HSE12 run on CGe3Pb4 (space group #115) finished: minimum optical phonon frequency ω_min at the Γ point (imaginary modes negative) = 31.07 cm^-1
DFT (r2SCAN) run on Al3CuNiPt (space group #156) finished: formation energy from the elements = -0.67 eV/atom
DFT (LDA) run on FeNaSe2 (space group #119) (remark: not the ground state) finished: mean density of states in a window of roughly ±0.2 eV centred on E_F = 0.838 states/eV per atom, avg. Fermi velocity v_F = 2.908 10⁵ m/s, highest spin magnetic moment among all atomic sites = 0.000 μB
r2SCAN+rVV10 run on AuGa6La (space group #123) finished: mean density of states in a window of roughly ±0.2 eV centred on E_F = 0.252 states/eV per atom
MACE-MPA-0 (machine-learned potential) run on GaNaO4Sn (space group #82) finished: formation energy from the elements = -1.82 eV/atom
DFT-PBEsol run on MgZnSi2SbP3 (space group P1) finished: average volume per atom = 21.6 A^3/atom
DFT-PBEsol run on BaSiSr (space group #131) finished: minimum optical phonon frequency ω_min at the Γ point (imaginary modes negative) = 33.17 cm^-1
DFT-PBEsol run on NbAl3 (niobium trialuminide) (space group #123) finished: mean density of states in a window of roughly ±0.2 eV centred on E_F = 0.443 states/eV per atom, avg. Fermi velocity v_F = 5.713 10⁵ m/s, isotropic shear modulus μ (Hill approximation) = 37.75 GPa, E_VRH = 101.7 GPa, elastic tensor component C11 = 240.6 GPa, elastic tensor component C12 = 61.78 GPa
DFT-PBEsol run on kesterite CuLi2PS4 finished: orientationally averaged effective hole mass (harmonic average) = 1.155 m0, isotropic shear modulus μ (Hill approximation) = 19.16 GPa, E_VRH = 50.79 GPa, elastic tensor component C11 = 68.80 GPa, elastic tensor component C12 = 33.43 GPa, elastic tensor component C13 = 42.42 GPa
DFT (r2SCAN) run on zinc-blende BeS (space group F-43m) finished: total (electronic + ionic) dielectric constant = 7.1
HISS run on Cu2MnS3SiTe (space group #8) (remark: not the ground state) finished: orientationally averaged effective hole mass (harmonic average) = 0.716 m0, highest spin magnetic moment among all atomic sites = 4.542 μB
vdW-DF2 run on BZr2 (space group #160) finished: average volume per atom = 17.8 A^3/atom
DFT-PBEsol run on monoclinic zinc tungstate, -2.4% uniaxial strain along [001] finished: average volume per atom = 10.8 A^3/atom [observed: unstrained ZnWO4 (P2/c): volume = 11.03 Å³/atom (diffraction)]
DFT (LDA) run on Mg5Li (space group P-62m) finished: formation energy from the elements = -0.03 eV/atom
hybrid DFT (HSE06) run on HfMoTaW (space group #47), on the lattice of TiTaWMo finished: mean density of states in a window of roughly ±0.2 eV centred on E_F = 0.931 states/eV per atom, avg. Fermi velocity v_F = 6.250 10⁵ m/s
HISS run on ordered Sn0.125Ge0.125Si0.75 (space group #8) finished: average volume per atom = 21.7 A^3/atom
r2SCAN+D3(BJ) run on HInPRb (space group #186) finished: electron effective mass m* = 0.14 m0
hybrid DFT (HSE06) run on kesterite Ag2S4SiZn, +1.6% uniaxial strain along [110] finished: ⟨ε_⊥⟩ = -0.569 %
DFT (r2SCAN) run on BaBrClH (space group #6) finished: theoretical E_gap = 5.63 eV
DFT (r2SCAN) run on AsCoS4 (space group #12) (remark: doubtful: it includes the strain energy of another functional's geometry) finished: formation energy from the elements = -0.28 eV/atom
DFT (LDA) run on ordered In0.5Al0.25Ga0.25As0.5Sb0.5 (space group #6), +1.5% biaxial strain in the (001) plane finished: strain-induced change in total energy = 3.817 meV per atom, mean in-plane stress σ_∥ (positive = tensile) = 1.546 GPa
r2SCAN+rVV10 run on Nb6Cr (space group C2/m), +1% uniaxial strain along [100] finished: mean density of states in a window of roughly ±0.2 eV centred on E_F = 1.218 states/eV per atom, strain-induced change in total energy = 0.401 meV per atom, uniaxial normal stress (compression negative) = 0.672 GPa
MS2 run on AgAlC2V4 (space group #187) finished: mean density of states in a window of roughly ±0.2 eV centred on E_F = 0.574 states/eV per atom
RPA@r2SCAN run on CuInSn (space group #216) finished: formation energy from the elements = -0.02 eV/atom